Q: What does r2SCAN with half a core hole give for an O atom (neighbours Ga at 1.85 Å (which has 4 O), Zn at 1.96 Å (4 O), In at 2.04 Å (5 O)) in underdense amorphous InGaZnO4 of density 4.75 g/cm³ (undefected host, quenched structure no. 4, broadening width 1 eV, energies corrected to reproduce the experimental peak in ZnO) (remark: such values missed their lab check; a learned potential made the glass)?
A: The onset of the O K-edge absorption (where the cross-section reaches 0.25 Mb) is 531.51 eV, the centroid of the O K-edge absorption (over 528 to 548 eV) is 538.74 eV, the peak energy of the O K-edge absorption (1st of 2 peaks) is 536.1 eV and the peak energy of the O K-edge absorption (2nd of 2 peaks) is 541.4 eV.

Q: What does RPBE give for silicon-site tin (Sn_Si) in C54-titanium disilicide (remark: not checked against measurements)?
A: The relaxation volume is 11.2 Å³, the slope of the formation energy with tensile biaxial strain in the (001) plane is -154 meV/% and the slope of the formation energy with tensile strain under uniaxial stress along [100] is -73 meV/%.

Task: estimate the DD-PBE0 on HSE06 geometries result for Cu on Ti's site in rutile TiO2 (P42/mnm) (charge -2, spin 1/2, about C2h symmetry, nucleus: Cu with 6 O at 1.97 to 2.10 Å, part of the defect and with the most spin) (remark: transition-metal guests' couplings missed their lab check; much of the isotropic part may be the PAW potential's error; the orbital term is left out, and may be large).
Answer: isotropic ⁶³Cu hyperfine coupling a -189 MHz

Q: What does ωB97M-V/SMD//B3LYP-D4 give for the aqueous oxidation of the Si-As bond of Si(OH)3-AsH2 (a cluster model of arsenic-doped silicon) by peracetic acid (extra explicit H2O: 3, etchant: 1 mol/L, reaction type: multistep oxidation) (remark: this method missed its lab check; the change with temperature is unreliable; B3LYP-D4 and ωB97M-V disagree, so the saddle may be misplaced)?
A: The Gibbs energy barrier at 80 °C (largest rise from the reactants or any minimum reached first) is 98.9 kJ/mol and the log10 of the Eyring rate per bond in s⁻¹ (80 °C, 1 mol/L of etchant) is -1.8.

Task: estimate the PBEsol on rescaled r2SCAN geometries result for an unsupported (110) film with a thickness of 0.94 nm, made of rhodium (No. 225) (7 ML thick) (remark: this method missed its lab check on elements' work functions).
Answer: work function 4.86 eV

Q: What does optB88-vdW//r2SCAN+rVV10 give for an inhibitor layer of benzenethiol (bound by PhSH + NH2* → C6H5S* + NH3) on a-Si3N4 surface bearing 4.3 NH2 groups and 4.3 NH groups per nm² (in-plane cell area 1.16 nm²) (remark: r2SCAN+rVV10 missed its lab check on layers' densities and losses; one patch of a glass that a learned potential made; the slab has a lower form; this layer may not form)?
A: The saturation coverage (until sites run out or further molecules gain over 0.6 eV less than the first) is 3.4 molecules per nm².

As measured, La3Sn5 (Cmcm) has a = 10.352, b = 8.29, c = 10.652 Å (structure refinement, on the paper's own axes).
Task: estimate the r2SCAN result for La3Sn5 (No. 63) (lattice parameters b < a < c).
Answer: lattice constant a 10.470 Å, lattice constant b 8.396 Å and lattice constant c 10.701 Å

Task: estimate the r2SCAN-D4//ωB97X-D3(BJ) result for the gas-phase ion-pair formation e⁻ + Pd(acac) → Pd⁺ + acac⁻ + e⁻ (acac: acetylacetonato) (remark: not checked against measurements).
Answer: thermochemical threshold energy at 0 K 8.64 eV